Computed values

* HfVNb₂N₄ (space group P6̄m2): PBEsol B_0 318 GPa
* rhombohedral LAO, (0001)-plane biaxial strain: +1%: PBEsol out-of-plane strain ε_⊥ for the (0001) orientation -0.475 %
* HfNb₂N₃ (space group I4/mmm): PBEsol ρλ product along [001] 17.85 10⁻¹⁶ Ω m²
* TaRuN (space group P4/nmm): r²SCAN volume per atom 11.9 Å^3/atom
* scheelite-type calcium tungstate: HSE06@PBE computed band-gap energy 5.86 eV
* rock-salt BaS (space group Fm-3m), -0.75% biaxial strain in the (111) plane: r²SCAN unit-cell edge length a 6.405 angstrom, density 4.283 g/cm³, mean NN distance 3.202 angstrom, d_min(S–first shell) 3.202 angstrom, distance from S to its farthest first-shell neighbor 3.202 angstrom, out-of-plane strain ε_⊥ for the (111) orientation 0.672 %; vs measured: unstrained BaS (Fm-3m): density 4.25 g/cm³ (given as specific gravity); unstrained BaS (NaCl type (B1), Fm-3m): a = 6.36 Å
* antifluorite rubidium selenide: PBEsol volume per atom 41.7 Å^3/atom; vs measured: volume 42.97 Å³/atom (diffraction)
* Zn₂SeTe (space group P4̄m2), +2% [001] uniaxial strain: PBEsol electron effective mass m* 0.08 m0